Within r2SCAN, Hf₂ZrTi₃N₆ in C2/m (uniaxial ε_[100] = +1.6%, ε⊥ = 0) (remark: without LO-TO splitting) is found to have a top zone-centre optical mode of 545 cm⁻¹.

AlAsO₄ in Cmcm was studied in PBEsol, where its lowest zone-center optical phonon frequency (negative if imaginary) equals 160.9 cm⁻¹, its average lattice thermal conductivity at 300 K equals 16.83 W/m·K and its mean κ_lat of the monoisotopic crystal at T = 300 K equals 16.84 W/m·K.

In experiments on GaP (P63mc), the band gap is 2.19 eV (nanostructure, film, 10 K, photoluminescence excitation). Within QSGW, 2H-GaP (biaxial ε∥ = -2.25%, (11-20) plane) is found to have a theoretical minimum direct band gap of 2.391 eV.

RuPt in P4/mmm (+3.6% shear strain between [100] and [001]) was studied in HSE06, where its theoretical energy band gap equals 0.00 eV.

Within PBEsol, TbSH in P4/nmm is found to have an average DOS within approximately ±0.2 eV of the Fermi level of 2.418 states/eV per atom, a spin polarization around the Fermi energy of -98.78 % and a highest spin moment of any atom of 5.794 Bohr magnetons.

NbZn₂Mg in P4/mmm was studied in PBEsol, where its atomic volume equals 15.8 A^3/atom.

CsIrO₂ in P-3m1 was studied in AK13, where its relative permittivity εr (electronic contribution, averaged over directions) equals 6.096, its isotropically averaged refractive index n(λ → ∞) equals 2.469 and its ne − no equals -0.282.

Within PBEsol, ScBiO₄ in P2/c (remark: without LO-TO splitting) is found to have a top zone-centre optical mode of 649 cm⁻¹.

Within PET-OMAD-S (machine-learned potential), ScAgO₂ in P6₃/mmc (P = 4 GPa) is found to have an atomic volume of 13.1 A^3/atom.

Within r2SCAN, B₇P₂As₃Sb₂ in R3m (+3.6% biaxial strain in (11-20), no Poisson relaxation) (remark: without LO-TO splitting) is found to have a top zone-centre optical mode of 702 cm⁻¹.

SnMo₂S₅Se in Cm (-3% biaxial strain in (001), no Poisson relaxation) was studied in rVV10, where its mean biaxial stress (tension positive) equals -4.110 GPa.

LiBaScP₂ in I-4m2 was studied in PBEsol on HSE06 bands+SOC, where its electron mobility (directional average, 300 K) equals 68.70 cm²/(V s), its electron mobility in the ab plane at 300 K equals 57.15 cm²/(V s), its c-axis component of the electron mobility tensor at 300 K equals 91.82 cm²/(V s), its directionally averaged hole mobility at 300 K equals 27.20 cm²/(V s), its hole mobility in the ab plane at 300 K equals 21.94 cm²/(V s) and its μh along c at 300 K equals 37.73 cm²/(V s).

InGa2Al3As4Bi2 in Cm was studied in MACE-MPA-0 (machine-learned potential), where its arithmetic mean of the Voigt and Reuss shear moduli equals 21.20 GPa, its Young's modulus (Voigt–Reuss–Hill average) equals 55.64 GPa, its largest normal-mode wavenumber at the simulation cell's Brillouin-zone center equals 314.5 cm⁻¹, its VRH Poisson's ratio equals 0.312, its speed of sound (longitudinal, polycrystalline) equals 3.829 km/s and its polycrystalline transverse sound velocity equals 2.002 km/s.

Na₂HgSiSe₄ in I-42m was studied in PET-OMat-S (machine-learned potential), where its atomic volume equals 25.0 A^3/atom.

Within r2SCAN, YNi₂GeAs in Fmm2 is found to have an atomic volume of 15.8 A^3/atom.

Within HSE06, epsilon-Ti2N in P42/mnm (-0.75% uniaxial strain along [110]) is found to have an average DOS within approximately ±0.2 eV of the Fermi level of 0.348 states/eV per atom, a strain energy Es of 0.837 meV/atom and an axial stress under uniaxial loading (tensile positive) of -3.067 GPa.

Within PBEsol, FrLuS₂ in P6₃/mmc is found to have an orientationally averaged effective hole mass (harmonic average) of 0.512 mₑ, an arithmetic mean of the Voigt and Reuss shear moduli of 28.80 GPa, a Young's modulus (Voigt–Reuss–Hill average) of 71.88 GPa, an elastic modulus C11 of 84.21 GPa and an elastic modulus C12 of 27.32 GPa.

Ti₃Ir₂NiZn₃ in P-62m (constrained to the Ti₃Ir₂NiAl₃ lattice) was studied in r2SCAN, where its bulk resistivity at room temperature equals 114.5 micro-ohm cm.

Nb₆Pt₃Cu₂Ni in C2/m was studied in PBEsol, where its formation energy per atom equals -0.35 eV/atom.

Within PBEsol, In2AlGaS4 in Cm (+1% biaxial strain in the (010) plane, other dimensions held) is found to have a lowest zone-center optical phonon frequency (negative if imaginary) of 19.44 cm⁻¹, a relative permittivity εr (electronic contribution, averaged over directions) of 9.080 and an isotropically averaged refractive index n(λ → ∞) of 3.013.

Within MACE-MPA-0+D3(BJ) (machine-learned potential), BiSCl in P2₁/m (remark: without LO-TO splitting) is found to have a top zone-centre optical mode of 279 cm⁻¹.

Experimentally, unstrained AgGaO2 (Pna21) has a band gap of 2.19 eV (powder). alpha-AgGaO₂ (uniaxially strained by -1% along [0001]) was studied in B3LYP, where its theoretical minimum direct band gap equals 3.906 eV.

Within PBEsol, MgZn₃S₃Te in P3m1 is found to have an elastic modulus C44 of 16.54 GPa, a VRH Poisson's ratio of 0.335, a speed of sound (longitudinal, polycrystalline) of 4.709 km/s, a polycrystalline transverse sound velocity of 2.348 km/s and a Debye temperature from elastic constants of 279.6 K.

Within r2SCAN+SOC, Zr₂Cd₃ in P4/nmm is found to have a theoretical energy band gap of 0.00 eV.